Simulation summary

hcp Al / PET-OMat-S (machine-learned potential) / volume: 17 Å³/atom [measured: Al (Fm-3m): volume = 16.41 Å³/atom (diffraction)]
TiZrBa$_{2}$O$_{6}$ [P4/mmm, no. 123] / PET-OMAD-S (machine-learned potential) / volume: 14 Å³/atom